Formula  Symmetry  System  Functional  Remark  Formation energy per atom [eV per atom]  lab value
FeRuZnGe (iron ruthenium zinc germanide)  #139  -  r²SCAN  doubtful: it includes the strain energy of another functional's geometry  0.04  -
β-magnesium chloride  -  atomically thin sheet, 1L nanosheet  SevenNet-l3i5+D3(BJ) (machine-learned potential)  -  -1.95  -
ordered Mg₀.₂Cd₀.₆Zn₀.₂Te  #160  -  PBEsol  -  -0.46  -
Pt2S2SeTe  Cm  -  PET-OMat-S (machine-learned potential)  doubtful: it relaxed to a cell whose proportions differ from the given one's by over 8%  -0.36  -
IrNiSi₂ (iridium nickel silicide)  #31  -  MACE-MPA-0 (machine-learned potential)  -  -0.62  -
germanium diselenide (GeSe₂)  #72  -  PBE+D3(BJ)  -  -0.18  GeSe2 (P21/c): formation enthalpy = -102 kJ/mol, or -0.353 eV per atom (by combustion calorimetry in fluorine)
GaTaTe₄ (gallium tantalum telluride)  #10  -  PBE+rVV10L  doubtful: it includes the strain energy of another functional's geometry  -0.18  -
Ge₂Sb₂Se₃S₂  #8  -  r2SCAN+rVV10  doubtful: it includes the strain energy of another functional's geometry  -0.21  -
ordered SnS₀.₅Se₁.₅  #8  atomically thin sheet, 1L nanosheet  LDA  doubtful: it includes the strain energy of another functional's geometry  -0.32  -
Ta3N5  Cmcm  -  PBEsol  -  -1.17  formation enthalpy = -849.8 kJ/mol (powder, high-temperature oxide melt drop solution calorimetry)
CaFe2PAs  I4mm  -  LDA  -  -0.89  -
B3P2N  Cmc21  -  PBE  doubtful: it includes the strain energy of another functional's geometry  -0.40  -
ordered Zr₀.₂₅Hf₀.₂₅Ti₀.₅O₂  #3  -  MACE-MPA-0 (machine-learned potential)  -  -3.40  -
TiNiSi (titanium nickel silicide)  #129  -  LDA  doubtful: it includes the strain energy of another functional's geometry  -0.84  -
tungsten mononitride (WN)  #186  -  PET-OMAD-S (machine-learned potential)  -  -0.25  WN (δ, WC-type, P-6m2): formation enthalpy = -24.5 kJ/mol (298 K)
ordered Zn₀.₂₅Cd₀.₇₅Te₀.₇₅Se₀.₂₅  #160  -  r2SCAN+D3(BJ)  -  -0.57  -
ferroelectric orthorhombic hafnia  -  -  AM05  doubtful: it includes the strain energy of another functional's geometry  -3.59  HfO2 (phase not stated): formation enthalpy = -271.5 kcal/mol (298 K)
NaCd₂Ga intermetallic  #216  -  MACE-MPA-0 (machine-learned potential)  -  -0.05  -
HfSeTe  #156  -  PBE  doubtful: it includes the strain energy of another functional's geometry  -1.17  -
NaAlGe  P4/nmm  -  PBE  -  -0.19  -
rutile-type silica  -  -  PBEsol  -  -2.73  formation enthalpy = -874.4 kJ/mol, or -3.0207 eV/atom (stishovite, 298 K)
orthorhombic SiP  Cmc21  sheet, 1 layer  LAK  doubtful: it includes the strain energy of another functional's geometry  -0.14  -
Ru₃Rh intermetallic  #221  -  PBE  -  0.07  -
BiGaO₃ (bismuth gallium oxide)  #161  -  PBEsol  doubtful: it includes the strain energy of another functional's geometry  -1.68  -